Crystal & Symmetry & Case & Theory & Remark & Result & expt. \\
\hline
orthorhombic silicon(IV) sulfide & - & uniaxial strain ∥ [100]: +3.6% & LDA (VWN) & - & calculated bandgap energy 2.4 eV & - \\
β-brass (CuZn) & Pm-3m & under 8 GPa pressure & DFT (PBEsol) & - & cell length a 2.860 Å; mass density 9.152 g/cc; ⟨d_NN⟩ 2.477 Å; minimum first-shell distance around Zn 2.477 Å; longest Zn bond length in the first coordination shell 2.477 Å; relative change in volume ΔV/V_0 -5.019 % & CuZn (CsCl type, Pm-3m) at ambient pressure: a = 2.945 Å; CuZn (zhanghengite, Pm-3m) at ambient pressure: density = 8.32 g/cm³ (calculated from X-ray cell) \\
Lu & P63/mmc & - & PET-MAD-S 1.6 (machine-learned potential) & - & atomic volume 28 A^3/atom & volume = 29.50 Å³/atom (diffraction) \\
AlCu & P4/mmm & - & r2SCAN meta-GGA & - & atomic volume 13 A^3/atom & AlCu (C2/m): volume = 14.03 Å³/atom (diffraction) \\
rutile GeO2 & P42/mnm & -3.6% biaxial strain in the (001) plane, other dimensions held & DFT (PBEsol) & - & ⟨d_NN⟩ 1.838 Å; minimum first-shell distance around Ge 1.838 Å; longest Ge bond length in the first coordination shell 1.865 Å & - \\
cubic calcium difluoride & - & (111) plane strained biaxially by +2% & GLLB-SC & - & hole effective mass m_h* harmonically averaged over directions 1.276 m0 & - \\
trigonal Mg1 O2 Zn1 & P3m1 & (0001) plane strained biaxially by +0.75% & DFT (PBEsol) & - & calculated bandgap energy 1.7 eV & Mg1 O2 Zn1 (alloy, P63mc): band gap = 4.5 eV (film) \\
cubic Ag1 La1 & Pm-3m & - & DFT (PBEsol) & - & B_0 58 GPa & bulk modulus = 48.9 GPa (270 K, from measured elastic constants) \\
rhombohedral zinc silicon nitride & R3m & - & GLLB-SC & - & hole effective mass m_h* harmonically averaged over directions 0.738 m0 & - \\
B2 CaCd & Pm-3m & - & AM05 & - & D(E) averaged from about 0.2 eV below to about 0.2 eV above E_F 0.620 states/eV per atom; Fermi velocity averaged over the Fermi surface 7.256 10⁵ m/s & - \\
B3N2As & I-4m2 & -1% uniaxial strain along [100] & PET-MAD-S 1.6+D3(BJ) (machine-learned potential) & - & E(ε) − E(0) 1.126 meV/atom; longitudinal stress in uniaxial tension (+) or compression (−) -4.061 GPa & - \\
hexagonal Au1 Li1 Sn1 & P63/mmc & - & DFT (PBEsol) & - & B_0 71 GPa & - \\
alpha-nickel sulphide & P63/mmc & under 10 GPa pressure & DFT-LDA & - & atomic volume 12 A^3/atom & NiS (P63/mmc) at ambient pressure: volume = 13.71 Å³/atom (300 K, diffraction) \\
Na4HCl3 & Pm-3m & - & PET-OMAD-S (machine-learned potential) & - & G_Hill 15.81 GPa; Hill Young's modulus E_H 39.34 GPa; maximum zone-centre phonon frequency ω_max of the modelled cell 412.6 1/cm; ν_VRH 0.244; longitudinal wave velocity of the polycrystalline aggregate 4.856 km s⁻¹; polycrystalline transverse sound velocity 2.826 km s⁻¹ & - \\
alpha-KHF2 & I4/mcm & at 16 GPa & DFT (PBEsol) & without LO-TO splitting & ω_max(Γ) 2072 1/cm & KHF2 (I4/mcm) at ambient pressure: highest zone-centre phonon = 1450 cm⁻¹ (infrared absorption between 90 and 293 K) \\
fluorite cadmium difluoride & - & under 6 GPa pressure & WC & - & hole effective mass m_h* harmonically averaged over directions 2.793 m0 & - \\
Sc3AgN & Pm-3m & - & r2SCAN meta-GGA & - & calculated bandgap energy 0.0 eV & - \\
trigonal Al3 N2 P1 & P3m1 & - & DFT (PBEsol) & - & lowest zone-centre optic mode frequency (negative when imaginary) 114.1 1/cm; ρ_ph(300 K) in the ab plane 38.16 μΩ·cm; phonon-limited resistivity along the c axis at room temperature 55.62 μΩ·cm; λ_e-ph 0.346; electron MFP at room temperature 9.176 nm & - \\
tetragonal Li1 O2 Ti1 & I41/amd & in the LiInO2 lattice & DFT (PBEsol) & - & net magnetic moment μ 0.2 Bohr magnetons per atom & - \\
B1 calcium monotelluride & - & under 1.5 GPa pressure & DFT (PBE) & - & hole effective mass m_h* harmonically averaged over directions 0.304 m0 & - \\
hexagonal Au1 Ba1 Sb1 & P63/mmc & - & HSEsol & - & calculated bandgap energy 0.0 eV & - \\
trigonal Al2 In1 N3 & P3m1 & - & DFT (PBEsol) & - & atomic volume 12 A^3/atom & - \\
SbGaP2 & R3m & - & PET-OMat-S (machine-learned potential) & - & formation energy per atom 0.0 eV/atom & - \\
tetragonal Mg1 S3 Zn2 & I-4m2 & - & DFT (PBEsol) & - & Δn (n_e − n_o) -0.034 & - \\